Calculated properties

We ran revTPSS on InB3N2P2 (P21/m, #11) and found that its theoretical energy band gap is 0.0 eV. We ran rSCAN on MgNi2O4 (I41/a) (remark: doubtful: the gap is so narrow that the bands may be crossed or inverted) and found that its theoretical energy band gap is 0.1 eV. When the (100) YCuAs2 surface (P4/nmm, #129) (t_film = 7.7 Å) is calculated with PBE, the theoretical energy band gap is 0.0 eV. When Sn4SiGe3 (Cm, #8) is calculated with PBE, the theoretical energy band gap is 0.0 eV. We ran PBE on a (110)-oriented surface of zinc selenide (ZnSe) (t_film = 6.0 Å) and found that its theoretical energy band gap is 1.9 eV. In the lab, bulk ZnSe (zincblende, F-43m) shows a band gap of 2.67 eV. When a (111) film of NiAs2 (about 10 Å thick, with Bi for the outermost As) is calculated with revPBE, the theoretical energy band gap is 0.0 eV. We ran r2SCAN+SOC on InBP2 (R3m, #160) (remark: doubtful: so small a gap may close between the k-points) and found that its theoretical energy band gap is 0.0 eV. When In4P2AsSb (Pmm2, #25) is calculated with PBE, the theoretical energy band gap is 0.0 eV. When the (110) surface of CsCl-type MgRh (Pm-3m) (6.6 Å film) is calculated with PBE, the theoretical energy band gap is 0.0 eV. When a (100)-oriented surface of hafnium oxide (HfO2) (P42/nmc, #137) (t_film = 7.1 Å) is calculated with LDA, the theoretical energy band gap is 3.6 eV. Experiment gives bulk HfO2 (phase not stated) a band gap of 5.68 eV (approximate value). When the (110) body-centered cubic vanadium surface (t_film = 10.5 Å) is calculated with r2SCAN, the theoretical energy band gap is 0.0 eV. In experiments on bulk V (Im-3m), the band gap is 0 eV (a metal, no gap). When a two-dimensional structure of lead selenide (PbSe) (Cmcm, #63) (2 ML) is calculated with PBE0@PBE, the theoretical energy band gap is 2.2 eV. When bulk PbSe (phase not stated) is measured, the band gap is 0.27 eV (300 K, at L point). When the (100) Ge3Si2C surface (Imm2, #44) (t_film = 5.4 Å) is calculated with PBE+D3, the theoretical energy band gap is 0.0 eV. We ran r2SCAN on the (110) TiCoNiAl surface (P4mm, #99) (t_film = 4.1 Å) and found that its theoretical energy band gap is 0.0 eV. We ran PBE0+D3(BJ)-ATM on K2La2Zr3SnO12 (I4mm, #107) and found that its theoretical energy band gap is 5.5 eV. When the (0001) α-quartz germanium dioxide surface (P3221, #154) (t_film = 9.5 Å) is calculated with PBEsol, the theoretical energy band gap is 3.5 eV. In experiments on bulk GeO2 (hexagonal, quartz type, P3121), the band gap is 6.6 eV. When the (11-20) C2Si surface (P3m1, #156) (t_film = 7.4 Å) is calculated with HSE03, the theoretical energy band gap is 0.0 eV. When the (001) surface of IrSi (P213) (7.1 Å film) is calculated with HSE06 (remark: doubtful: the step to a band edge, which was taken from another method's bands, may not hold here), the theoretical energy band gap is 0.0 eV. When rhombohedral sodium niobate (R3c, #161) is calculated with PBE, the theoretical energy band gap is 2.7 eV. In experiments on NaNbO3 (Pbcm), the band gap is 3.26 eV. When a two-dimensional structure of beta-indium monoselenide (P63/mmc, #194) (layer number N = 1) is calculated with LDA, the theoretical energy band gap is 1.5 eV. Measurements on InSe (P63/mmc) find a band gap of 1.34 eV (as the energy of the lowest free exciton, at 17 K, by optical absorption, on a single crystal). When the (11-20) Al2AsBi surface (R3m, #160) (t_film = 8.6 Å) is calculated with HSE06, the theoretical energy band gap is 1.3 eV. When a (110)-oriented surface of strontium hexaboride (SrB6) (Pm-3m, #221) (t_film = 14.8 Å) is calculated with PBEsol+D3, the theoretical energy band gap is 0.0 eV. Experimentally, bulk SrB6 (cubic hexaboride, Pm-3m) has a band gap of 1.15 eV (single crystal, ARPES). When a sheet of NbS2Br2 (P-1) (2 layers) is calculated with rev-vdW-DF2, the theoretical energy band gap is 1.5 eV. When the (100) surface of epsilon-Ti2N (P42/mnm) (5.0 Å film) is calculated with LDA, the theoretical energy band gap is 0.0 eV. We ran PBE0@PBE on the (010) surface of InGaN2 (Pmc21) (17.5 Å film) and found that its theoretical energy band gap is 2.1 eV. Experiment gives In0.5Ga0.5N (alloy, wurtzite, P63mc) a band gap of 1.75 eV (film, 295 K, optical absorption). We ran MS2 on Be2Zn6S6TeSe (Pm, #6) and found that its theoretical energy band gap is 1.3 eV. When PdSe2 (Pa-3) is calculated with PW91, the theoretical energy band gap is 0.0 eV. In experiments on PdSe2 (layered pentagonal, Pbca), the band gap is 0.5 eV (optical transmission and reflection). We ran HSE06 on NaCl-type sodium iodide and found that its theoretical energy band gap is 4.7 eV. Experiment gives NaI (Fm-3m) a band gap of 5.8 eV. When the (010) surface of MgCd2ZnS4 (Cm) (8.0 Å film) is calculated with PBEsol, the theoretical energy band gap is 2.3 eV. We ran HSE06@PBE on SnGeO4 (I41md, #109) and found that its theoretical energy band gap is 2.9 eV. We ran revPBE on Cs2AgCuO2 (C2/m, #12) and found that its theoretical energy band gap is 1.4 eV. When the (101) tetragonal BaNi2As2 surface (I4/mmm, #139) (t_film = 3.8 Å) is calculated with PBE, the theoretical energy band gap is 0.0 eV. Experiment gives bulk BaNi2As2 (I4/mmm) a band gap of 0 eV (metallic, no gap).